When HfGeO4 in I41md is calculated with SevenNet-l3i5 (machine-learned potential), the elastic constant C44 is 106.8 GPa, the polycrystalline Poisson's ratio ν (Hill average) is 0.292, the speed of sound (longitudinal, polycrystalline) is 6.505 km/s, the aggregate shear-wave velocity V_S is 3.524 km/s and the Debye temperature Θ_D from the average sound velocity is 521.9 K.

We ran PET-OMat-S (machine-learned potential) on hexagonal molybdenum monophosphide and found that its elastic constant C44 is 174.8 GPa, its polycrystalline Poisson's ratio ν (Hill average) is 0.224, its speed of sound (longitudinal, polycrystalline) is 7.395 km/s, its aggregate shear-wave velocity V_S is 4.412 km/s and its Debye temperature Θ_D from the average sound velocity is 596.3 K. When it is measured, the Debye temperature is 573 K (hexagonal WC-type, single crystal, calorimetric, specific heat).

When monoclinic silicon(IV) bromide in P21/c (+1.5% uniaxial strain along [001]) is calculated with LDA, the harmonic mean of the directional hole effective masses is 2.376 m0.

We ran PET-MAD-S 1.6 (machine-learned potential) on monoclinic CaZn2PAs in P2/m and found that its cell volume per atom is 21.6 Å³ per atom.

We ran HSE06@PBE on wurtzite cadmium(II) sulfide (-1.2% uniaxial strain along [0001]) and found that its computed band gap is 2.17 eV. Experimentally, unstrained CdS (P63mc) has a band gap of 2.4 eV (295 K).

When Y2ScInN4 in R-3m is calculated with PBEsol, the cell volume per atom is 13.1 Å³ per atom.

When orthorhombic Sr2TiHfO6 in Amm2 (-1% biaxial strain in the (001) plane) is calculated with PET-OMAD-S+D3(BJ) (machine-learned potential), the cell volume per atom is 12.5 Å³ per atom.

We ran PBEsol on orthorhombic HfZr2NbO8 in Pmm2 (+1.5% uniaxial strain along [100]) and found that its cell volume per atom is 10.9 Å³ per atom.

When orthorhombic ZrAg5Sn2 in Pmm2 is calculated with LDA, the cell volume per atom is 18.4 Å³ per atom.

We ran rev-vdW-DF2 on tetragonal BiTiO3 in P4mm and found that its N(E) within ~0.2 eV of E_F is 0.469 states/eV per atom, its spin polarisation in the vicinity of the Fermi level is 31.27 % and its maximum local spin moment is 0.392 μB.

We ran PW91+SOC on AuGa2 in Fm-3m and found that its cell volume per atom is 19.8 Å³ per atom. In the lab, it shows a volume of 18.57 Å³/atom (diffraction).

When LaLuO3 in R-3c (at 12 GPa) is calculated with PBEsol, the lattice parameter a is 5.844 Å, the cell length c is 13.69 Å, the calculated density is 8.909 g/cc, the mean nearest-neighbour distance is 2.164 Å, the d_min(La–first shell) is 2.277 Å and the longest La bond length in the first coordination shell is 2.277 Å.